MACE-MPA-0 (machine-learned potential) run on Ti3NbRu3Co [P4mm] finished: lowest zone-centre optic mode frequency (negative when imaginary) = 61.03 cm^-1
HSE06 hybrid DFT run on Hg2Cd3S3Se2 [R3m, No. 160] finished: computed smallest direct gap = 0.948 eV
SevenNet-0 (machine-learned potential) run on SrCuOF [P4/nmm, No. 129] (remark: without LO-TO splitting) finished: highest Γ-point phonon frequency = 373 cm^-1
r2SCAN+D3(BJ)-ATM run on WReS2Te2 [Cm, No. 8], at 6 GPa finished: electronic density of states near the Fermi level (within about 0.4 eV) = 0.185 states/eV per atom
r2SCAN meta-GGA run on cubic BaSi2, -1.5% biaxial strain in the (001) plane (remark: without LO-TO splitting) finished: highest Γ-point phonon frequency = 366 cm^-1 [experiment: BaSi2 (orthorhombic, Pnma): highest zone-centre phonon = 486 cm⁻¹ (film, Raman microscopy)]
DFT (PBEsol) run on Sr2Ca2AsBiO [I4mm, No. 107], -3% biaxial strain in the (110) plane finished: effective mass of electrons = 0.16 m_0
DFT (PBEsol) run on RuNiSi [P4/nmm, No. 129] finished: net magnetization = 0.22 μB/atom
DFT (PBEsol) run on Ta2PtSi2 [Immm, No. 71] (remark: without LO-TO splitting) finished: highest Γ-point phonon frequency = 528 cm^-1
vdW-DF3-opt2 run on Te [Pm-3m, No. 221] finished: volume per atom = 32.2 Å³ per atom [experiment: Te (P3121): volume = 33.94 Å³/atom (diffraction)]
HSEsol run on Zr3AlN [Cmcm], -1.5% uniaxial strain along [001] finished: computed bandgap energy = 0.00 eV
GW (G₀W₀@r2SCAN) run on ordered Cd0.75Mg0.25Se [R3m, No. 160] finished: computed bandgap energy = 1.95 eV
PET-MAD-S 1.6 (machine-learned potential) run on La2Fe2CoPtB4 [C222, No. 21], -0.75% uniaxial strain along [001] finished: E_strained − E_unstrained = 0.531 meV per atom, uniaxial stress (tension positive) = -1.649 GPa
DFT (PBEsol) run on HfZr2Ru4Ge4 [Immm, No. 71] finished: lowest zone-centre optic mode frequency (negative when imaginary) = 60.60 cm^-1
WC run on KInF3 [R3, No. 146] finished: harmonic mean of the directional hole effective masses = 2.190 m_0
HSE06 hybrid DFT run on rock-salt TaC finished: elastic stiffness constant C44 = 202.1 GPa, ν (Hill average) = 0.218, longitudinal wave velocity of the polycrystalline aggregate = 6.835 km/s, polycrystalline transverse sound velocity = 4.103 km/s, Debye temperature Θ_D from the average sound velocity = 607.5 K [experiment: C44 = 190 GPa (B1, single crystal, neutron data), Poisson's ratio = 0.24 (experiment of Brown et al. 1966), Debye temperature = 572 K (NaCl type, from elastic constants)]
SCAN run on CsRb3Pt2Sb4 [Amm2] (remark: doubtful: it includes the strain energy of another functional's geometry) finished: heat of formation = -0.59 eV/atom